Crystal	Space group	Case	experiment	Functional	Remark	Result
NbWSSe₃	P3m1, no. 156	under biaxial strain of +0.8% in the (0001) plane	-	r²SCAN+D3(BJ)	-	volume 20.9 Å³ per atom
TiRhAu	C2/c, no. 15	-	-	r2SCAN	-	density of states within about 0.2 eV of the Fermi level 0.410 states/eV per atom
SrMgSb	I4/mmm	-	-	r2SCAN	without LO-TO splitting	highest zone-center phonon frequency 227 cm⁻¹
MnOsAl	P4/nmm, no. 129	-	-	PBEsol	-	elastic constant C33 287.7 GPa; elastic constant C44 201.4 GPa; Poisson's ratio (Hill average) 0.272; longitudinal speed of sound in a polycrystal 5.998 km/s; transverse speed of sound in a polycrystal 3.357 km/s; elastic Debye temperature 480.1 K
Hf₂ZrInC	P4/mmm, no. 123	-	-	HSE06	-	volume 18.5 Å³ per atom
Si₃GeSn₂	I-4m2, no. 119	-	-	PBEsol	-	shear modulus (Hill average) 42.55 GPa; Young's modulus (Hill average) 105.3 GPa; elastic constant C11 129.1 GPa; elastic constant C12 23.70 GPa; elastic constant C13 46.40 GPa
Ta10MoW	C2/m	+1.5% biaxial strain in the (001) plane, other dimensions held	-	LDA	-	density of states within about 0.4 eV of the Fermi level 1.174 states/eV per atom
W₂IrPt	I4/mmm, no. 139	-	-	vdW-DF-cx	-	formation energy -0.25 eV per atom
Ca2SnS3	C2/c	on the lattice of Sr2SnS3	-	rev-vdW-DF2	-	theoretical band gap 2.16 eV
Cd₃ZnTe₃S	Pmm2, no. 25	[001] axis strained uniaxially by -2%	-	Stillinger-Weber (force field)	without LO-TO splitting	highest zone-center phonon frequency 388 cm⁻¹
La₃Mg₂Ga	P-3m1, no. 164	-	-	mBEEF	-	volume 28.5 Å³ per atom
Zr5TaSi4	P4/m	-	-	PBEsol	-	elastic constant C33 216.1 GPa; elastic constant C44 121.2 GPa; Poisson's ratio (Hill average) 0.226; longitudinal speed of sound in a polycrystal 6.436 km/s; transverse speed of sound in a polycrystal 3.828 km/s; elastic Debye temperature 484.1 K
Co₂Al₃Si	Pn-3m, no. 224	-	-	PET-OMAD-S (machine-learned potential)	-	transverse speed of sound in a polycrystal 3.838 km/s; elastic Debye temperature 529.1 K
GaBP₂	P3m1, no. 156	-	-	MS-PBEl	-	hole mass (harmonic mean over directions) 0.324 m_e
MgLaScCd	Imm2, no. 44	-	-	MACE-MPA-0 (machine-learned potential)	-	volume 26.7 Å³ per atom
ScTi₂TaO₈	I-4m2, no. 119	-	-	r2SCAN	-	density 5.296 g/cm³; mean distance to the nearest neighbour 1.840 Å; lattice constant a 6.673 Å; lattice constant c 6.331 Å; mean distance from the Sc site to its 8 nearest neighbours 2.269 Å
YInGa	P3m1	-	-	r2SCAN	doubtful: it relaxed to a cell whose proportions differ from the given one's by over 8%	formation energy -0.62 eV per atom
Sc₅Co₄Ni	P4/mmm, no. 123	-	-	PBEsol+SOC	-	net magnetic moment 0.10 μB per atom
MgCdZnSeS2	C2	-	-	r²SCAN-L	doubtful: it includes the strain energy of another functional's geometry	formation energy -1.05 eV per atom
Cd₂Hg₂SeS₂Te	Pm, no. 6	[010] axis strained uniaxially by +2%	-	Stillinger-Weber (force field)	-	energy relative to the unstrained cell 2.103 meV/atom; uniaxial stress, positive in tension 1.220 GPa
PtCu	P6₃/mmc, no. 194	-	-	r2SCAN	-	volume 13.6 Å³ per atom
SrAg2PbS4	I222	on the lattice of SrAg2GeS4	-	HSE06	without LO-TO splitting	highest zone-center phonon frequency 334 cm⁻¹
GeSiC2	P-6m2	+1% uniaxial strain along [11-20]	-	LDA (VWN)	-	theoretical band gap 1.48 eV
BaCaAu₂P₂	P-3m1, no. 164	-	-	LDA	-	volume 21.8 Å³ per atom
rocksalt CdO	-	-	volume = 12.95 Å³/atom (diffraction)	rVV10	-	volume 13.7 Å³ per atom
CdSiN₂	I-42d, no. 122	biaxially strained by +2.4% in the (001) plane, cell otherwise fixed	-	DD-RSH-CAM	-	theoretical smallest direct gap 3.748 eV
HgZnSe2	Cm	-	-	r2SCAN	-	theoretical smallest direct gap 0.360 eV
K6B2SbAsP2	P1	-	-	PBEsol	doubtful	mean electron effective mass 0.71 electron masses
Heusler ZrNi₂Sn	-	at the lattice parameters of NbNi₂Sn	unstrained ZrNi2Sn (Heusler, Fm-3m): band gap = 0 eV (a metal, no gap)	r2SCAN	-	theoretical band gap 0.00 eV
CdZn₄SeTe₄	R3m, no. 160	under biaxial strain of +1.2% in the (10-10) plane	-	HSE06	-	theoretical band gap 1.15 eV
RbHgScF6	P312	+2.4% uniaxial strain along [11-20], other dimensions held	-	r2SCAN	-	energy relative to the unstrained cell 2.065 meV/atom; uniaxial stress, positive in tension 1.433 GPa
TiAuAl₂	P4/mmm, no. 123	-	-	PBEsol	-	resistivity times mean free path, ρλ (mean over directions) 12.36 10⁻¹⁶ Ω m²; resistivity times mean free path, ρλ (in the basal plane) 13.61 10⁻¹⁶ Ω m²; resistivity times mean free path, ρλ (along c) 10.44 10⁻¹⁶ Ω m²; Poisson's ratio (Hill average) 0.274; longitudinal speed of sound in a polycrystal 5.403 km/s; transverse speed of sound in a polycrystal 3.016 km/s